Simulation summary

PBEsol predicts that AgTaS3 (R3c) has a mean electron effective mass of 0.41 m_e. PET-OMat-S (machine-learned potential) predicts that cubic BaSnO₃ (under uniaxial strain of -1.5% in the [110] direction) has a volume of 14.6 Å³/atom. Measurements on unstrained BaSnO3 (Pm-3m) find a volume of 13.87 Å³/atom (diffraction). PW91 gives a sheet of TaWS4 (+3% biaxial strain in its plane) a density of states within about 0.2 eV of the Fermi level of 0.379 states/eV per atom. PBEsol gives Ti₃C₂Si MAX phase a formation energy of -0.93 eV/atom. PBE predicts that Hf2Zr2CN2 (R3m) (+0.75% biaxial strain in the (0001) plane) has a volume of 14.0 Å³/atom. PET-OMat-S (machine-learned potential) predicts that In₃GaN₄ (#156) (+1% isotropic strain within the (0001) plane) has an energy relative to the unstrained cell of 2.291 meV/atom and a mean in-plane stress, positive in tension of 2.422 GPa. PET-OMat-S (machine-learned potential) predicts that V₄GeSn₃ (#10) has a bulk modulus of 83 GPa. PBE gives GaAl3O6 (R3) (-2% uniaxial strain along [0001]) a volume of 9.0 Å³/atom. GLLB-SC gives HfZr₂TiO₈ (#3) a calculated band gap of 5.46 eV. PBEsol gives CdZnO₂ (#156) ((0001)-plane biaxial strain: -1.5%, cell clamped out of plane) an energy relative to the unstrained cell of 5.131 meV/atom and a mean in-plane stress, positive in tension of -3.754 GPa. PBE predicts that Cu₂AlGaS₄ (#82) has a hole mass (harmonic mean over directions) of 0.530 m_e. PBEsol predicts that Hf₃TiO₈ (#115) has a volume of 10.5 Å³/atom. PBEsol gives Sn₉Si₇ (#8) (+2.4% isotropic strain within the (001) plane) a lattice constant a of 8.784 Å, a lattice constant b of 8.756 Å, a lattice constant c of 11.83 Å, a density of 4.617 g/cm³, a mean distance to the nearest neighbour of 2.586 Å and a shortest distance from Si to its first shell of neighbours of 2.430 Å. r2SCAN predicts that SnGe3TeSe3 (Pm) (+2.4% biaxial strain in the (001) plane) has a hole mass (harmonic mean over directions) of 0.527 m_e. PBE0@PBE gives Li12Au4SO11 (Amm2) (+1.5% uniaxial strain along [010]) a calculated smallest direct gap of 3.655 eV. LDA gives marcasite-type OsAs₂ (+1.5% isotropic strain within the (010) plane) (remark: without LO-TO splitting) a highest zone-center phonon frequency of 317 cm-1.